First-principles data

GGA-PBEsol run on Ga4SeS3 (Pm) finished: lowest zone-centre optic mode frequency (negative when imaginary) = 61.27 cm⁻¹, average ε_∞ = 7.714, zero-frequency electronic refractive index (directional average) = 2.777
LDA (VWN) run on nickel oxide, two-dimensional structure finished: N(E) within ~0.4 eV of E_F = 1.119 states/eV per atom, spin polarization P close to the Fermi level = -40.41 %, largest atomic spin magnetic moment = 0.786 μB
GFN1-xTB (tight binding) run on WMoS3Se (P3m1), -1.5% biaxial strain in the (0001) plane (remark: doubtful: it relaxed to a cell whose proportions differ from the given one's by over 8%) finished: cell volume per atom = 17.3 Å³/atom
GGA-PBE run on MnNi2O4 (Fd-3m) (remark: not the ground state; doubtful: the cells may be in different spin or electronic states, so their differences needn't come from the stated change) finished: crystal density = 5.465 g/cc, average nearest-neighbor distance ⟨d_NN⟩ = 1.949 Å, lattice parameter a = 8.313 Å, mean bond length between the Mn site and its 4 nearest neighbours = 1.925 Å
GGA-PBE run on tetragonal Mg₃SSe₂ (I4̄m2) finished: ε(0) = 7.1
GGA-PBEsol run on tetragonal CoPtAl₂ (P4/mmm) (remark: without LO-TO splitting) finished: highest-frequency Γ mode without LO–TO splitting = 416 cm⁻¹
MACE-MPA-0 (machine-learned potential) run on rhombohedral PbCaTi₂O₆ (R3m) finished: cell volume per atom = 12.5 Å³/atom
GGA-PBE run on monoclinic GST (Cm) finished: shortest Ge–neighbor distance in the first coordination shell = 2.741 Å, largest Ge–ligand distance in the first coordination shell = 3.386 Å
GGA-PBEsol run on trigonal BeCdZnSe₃ (P3m1) finished: directionally averaged hole effective mass (harmonic mean) = 0.303 m_0, G_Hill = 25.25 GPa, Hill-averaged Young's modulus = 66.71 GPa, second-order elastic constant C11 = 94.23 GPa, second-order elastic constant C12 = 41.63 GPa
PBE+D3(BJ) run on In2SbBi (P4mm), +0.75% uniaxial strain along [100] finished: cell volume per atom = 28.4 Å³/atom
GGA-PBEsol run on trigonal Hf₂ZrBC₂ (P3m1) finished: calculated band-gap energy = 0.00 eV
PET-MAD-S 1.6 (machine-learned potential) run on trigonal ordered MgS₀.₇₅Te₀.₂₅ (P3m1) finished: cell volume per atom = 25.1 Å³/atom
GGA-PBEsol run on rock salt potassium chloride finished: cell volume per atom = 30.0 Å³/atom [measured: volume = 31.15 Å³/atom (diffraction)]
GGA-PBEsol run on Pd2GeSi (Pmc21), +3% biaxial strain in the (001) plane finished: largest Si–ligand distance in the first coordination shell = 2.879 Å, out-of-plane strain normal to (001) = -2.538 %
r2SCAN+rVV10 run on monoclinic niobium pentoxide (P2/m) (remark: doubtful: it includes the strain energy of another functional's geometry) finished: total energy with respect to the I4/mmm structure = -170.3 meV/atom
SevenNet-l3i5 (machine-learned potential) run on trigonal LaYV₂O₆ (P3̄m1) (remark: without LO-TO splitting) finished: highest-frequency Γ mode without LO–TO splitting = 610 cm⁻¹